DFT results

Task: estimate the PBE+D3(BJ) result for TaMoS3Se (P3m1) (+1% biaxial strain in the (0001) plane).
Answer: average volume per atom 19.0 Å^3/atom

Task: estimate the PET-OMat-S (machine-learned potential) result for ordered In0.75Al0.25N (Pc).
Answer: average volume per atom 14.5 Å^3/atom

Task: estimate the PBE+U result for Co4MnLi5O10 (C2/m).
Answer: average volume per atom 8.4 Å^3/atom

In experiments on unstrained SiO2 (C2221), the volume is 15.08 Å³/atom (diffraction).
Task: estimate the non-SCC DFTB (tight binding) result for orthorhombic tridymite (silica) (C2221) (-1.5% uniaxial strain along [010]).
Answer: average volume per atom 13.9 Å^3/atom

Task: estimate the GGA-PBE result for Ga2Al5P2As5 (R3m).
Answer: average volume per atom 22.8 Å^3/atom

Q: What does DFT-LDA give for VIrSi2 (Pmc21)?
A: The average volume per atom is 13.0 Å^3/atom.

Q: What does PET-OMAD-S+D3(BJ) (machine-learned potential) give for ordered GaP0.6As0.4 (I-4m2)?
A: The average volume per atom is 20.5 Å^3/atom.

Q: What does PBE+D3(BJ) give for WSSe (P3m1)?
A: The average volume per atom is 18.6 Å^3/atom.